Computed values

## wurtzite-type AlN with magnesium substituted on 8.33% and hafnium on 8.33% of the cation sites, (0001) film, equibiaxial strain +2%, one SQS realization, cell contents Al40Mg4Hf4N48
r2SCAN+rVV10 results
remark: not checked against measurements
lattice constant a: 3.234 Å
lattice constant c: 4.916 Å

## bismuth iridate pyrochlore
r²SCAN results
lattice constant a: 10.334 Å
experiment: a = 10.325 Å (cubic pyrochlore, powder, quoted from earlier report)

## HfO2 in the polar orthorhombic Pca2_1 structure with Gd replacing 12.5% and Ti replacing 6.25% of the cations, charge-balanced by vacancies on 3.12% of the O sites, fully relaxed Hf26Gd4Ti2O62 supercell, one special quasi-random structure
r2SCAN+rVV10 results
remark: not checked against measurements; the polar phase is strongly distorted
lattice constant a: 5.212 Å
lattice constant b: 5.080 Å
lattice constant c: 5.088 Å

## wurtzite Al0.67Sc0.33N with Mg on 8.33% of the cation sites and O on 8.33% of the anion sites, fully relaxed Al28Sc16Mg4N44O4 supercell, one special quasi-random structure
r²SCAN results
remark: not checked against measurements
lattice constant a: 3.293 Å
lattice constant c: 4.968 Å